{"formula": "Ge2SeTe", "sg": "Pmn2_1", "case": "+1.2% biaxial strain parallel to (010)", "xc": "HSE06", "computed smallest direct gap [eV]": 1.115}
{"formula": "Ga2Al2As3Sb", "sg": "R3m", "xc": "B3LYP", "computed smallest direct gap [eV]": 1.032}
{"formula": "Ba5BiSbO2", "sg": "Cm", "xc": "PBE0", "computed smallest direct gap [eV]": 2.229}
{"formula": "GeI2", "sg": "P63mc", "xc": "DSH", "computed smallest direct gap [eV]": 2.811, "experiment": "GeI2 (P-3m1): band gap 2.59 eV (optical measurement)"}
{"formula": "Mg4Te2I3Br", "sg": "Cm", "xc": "r2SCAN+D3(BJ)-ATM", "computed smallest direct gap [eV]": 2.087}
{"formula": "BiInCl6", "sg": "R-3", "xc": "HSE06", "computed smallest direct gap [eV]": 3.867, "shear modulus (Hill average) [GPa]": 14.18, "Young's modulus (Hill average) [GPa]": 34.39, "elastic constant C11 [GPa]": 34.29, "elastic constant C12 [GPa]": 4.34, "elastic constant C13 [GPa]": 16.48}
{"formula": "cinnabar (HgS)", "sg": "P3221", "xc": "MS0", "computed smallest direct gap [eV]": 2.102, "experiment": "band gap 2.0 eV"}
{"formula": "LiVIrAl", "sg": "F-43m", "xc": "r2SCAN", "remark": "doubtful: the gap is so narrow that the bands may be crossed or inverted", "computed smallest direct gap [eV]": 0.811}
{"formula": "wurtzite BeO", "sg": "P63mc", "case": "+1.8% shear strain between [11-20] and [1-100]", "xc": "WC", "computed smallest direct gap [eV]": 7.291, "experiment": "unstrained BeO (P63mc): band gap 10.6 eV"}
{"formula": "CaTaNO2", "sg": "I4/mcm", "xc": "LDA", "computed smallest direct gap [eV]": 1.194, "experiment": "CaTaNO2 (perovskite, Pnma): optical gap 2.4 eV (powder, 298 K, diffuse reflectance onset)"}
{"formula": "Hf3ZrO8", "sg": "P-4m2", "case": "-3% biaxial strain parallel to (110)", "xc": "GW (G0W0 from PBE)", "computed smallest direct gap [eV]": 5.771}
{"formula": "Pb2Mg2SSe3", "sg": "P4mm", "case": "at 1.5 GPa", "xc": "M06-HF", "computed smallest direct gap [eV]": 6.053}
{"formula": "SrO", "sg": "Pm-3m", "xc": "HSE06", "computed smallest direct gap [eV]": 4.363, "hole mass (harmonic mean over directions) [m_e]": 0.738, "experiment": "SrO (NaCl structure, Fm-3m): smallest direct gap 5.79 eV (2 K, at X)"}
{"formula": "CaIrAlO6", "sg": "P-31c", "case": "lattice fixed to that of BaIrAlO6", "xc": "r2SCAN", "remark": "doubtful: the gap is so narrow that the bands may be crossed or inverted", "computed smallest direct gap [eV]": 0.157}
{"formula": "Ra2SH2", "sg": "I4/mmm", "xc": "r2SCAN", "computed smallest direct gap [eV]": 2.764}
{"formula": "CaC2", "sg": "I4/mmm", "xc": "GW (G0W0 from PBE)", "computed smallest direct gap [eV]": 4.162}